formula & space group & case & experimental value & functional & remark & result \\
\hline
bcc Na & - & - & shear modulus = 2.53 GPa (bcc, 298 K), Young's modulus = 6.8 GPa (bcc, 298 K), C11 = 7.4 GPa (bcc, 298 K), C12 = 6.22 GPa (single crystal, 299 K, low reliability) & PBE+D4 & - & DOS within ~0.2 eV of E$_{F}$ 0.449 states/eV per atom; Fermi velocity averaged over the Fermi surface 11.03 10⁵ m/s; G$_{VRH}$ 2.84 GPa; E$_{Hill}$ 7.59 GPa; elastic stiffness constant C$_{11}$ 8.76 GPa; elastic stiffness constant C$_{12}$ 7.30 GPa \\
ordered Sn$_{0.5}$Ge$_{0.5}$Te & R$\bar{3}$m, No. 166 & +1% biaxial strain in the (11-20) plane & - & DFT (PBEsol) & - & unit-cell parameter c 21.40 Å; density ρ 6.449 g/cm^3; mean nearest-neighbour distance 3.019 Å; minimum first-shell coordination distance d$_{min}$ of Ge 2.980 Å; maximum distance from Ge to its first-shell neighbors 3.004 Å; (11$\bar{2}$0) out-of-plane strain -0.564 % \\
ordered WS$_{1.75}$Se$_{0.25}$ & P3m1, No. 156 & - & - & DFT (PBE) & - & conduction-band effective mass 0.54 m_0 \\
Pb$_{2}$ZrHfO$_{6}$ & Fm$\bar{3}$m, No. 225 & - & - & DFT (PBEsol) & - & formation energy from the elements -2.51 eV/atom \\
Co & Fm-3m & - & Young's modulus = 199.7 GPa (β (fcc), 298 K), C11 = 225 GPa (298 K); Co (P63/mmc): shear modulus = 74.82 GPa (polycrystal, 298 K) & DFT (PBEsol) & - & DOS within ~0.2 eV of E$_{F}$ 1.142 states/eV per atom; Fermi velocity averaged over the Fermi surface 3.742 10⁵ m/s; DOS spin polarization near E$_{F}$ -73.84 %; G$_{VRH}$ 113.5 GPa; E$_{Hill}$ 293.5 GPa; elastic stiffness constant C$_{11}$ 325.1 GPa \\
half-Heusler YPtSb & - & +1% biaxial strain in the (001) plane & - & DFT (PBEsol) & - & wavenumber of the lowest-lying optical phonon at the Brillouin zone centre (negative if imaginary) 127.2 cm⁻¹ \\
ordered Ga$_{0.6}$Al$_{0.4}$N & R3m, No. 160 & +0.75% biaxial strain in the (0001) plane & - & r2SCAN meta-GGA & - & (0001) out-of-plane strain -0.303 % \\
Sc$_{2}$In$_{3}$GaN$_{6}$ & Cm, No. 8 & - & - & PET-OMat-S (machine-learned potential) & without LO-TO splitting & top zone-centre optical mode 589 cm⁻¹ \\
Li$_{2}$Ge$_{2}$O$_{5}$ & Ccc2, No. 37 & on the lattice of Li2Si2O5 & - & HSE06@PBE & - & calculated band-gap energy 5.50 eV \\
GeS & R3m & +1.5% biaxial strain in the (0001) plane, other dimensions held & unstrained GeS (Pnma): band gap = 1.6 eV & DFT (PBEsol) & - & calculated band-gap energy 0.25 eV \\
GeSi$_{2}$O$_{6}$ & C2, No. 5 & - & - & rVV10 & doubtful & harmonic average of the effective mass of holes over crystal directions 3.318 m_0 \\
Cd$_{3}$HgSTe$_{3}$ & Pmm2, No. 25 & - & - & PET-OMat-S (machine-learned potential) & - & bulk modulus B 37 GPa \\